Calculated properties

ordered Hf0.5Ti0.5O2 in Pc, No. 7 by PBEsol => enthalpy of formation -3.39 eV/atom; vs lab value: HfTiO4 (orthorhombic alpha-PbO2 type, disordered, Pbcn): formation enthalpy -2034 kJ/mol (powder, 298 K, oxide-melt solution calorimetry with tabulated oxide enthalpies)
germanium oxide in Pa-3, No. 205 by PBE => min. optical phonon freq. at Γ (imag. as negative) 172.0 cm⁻¹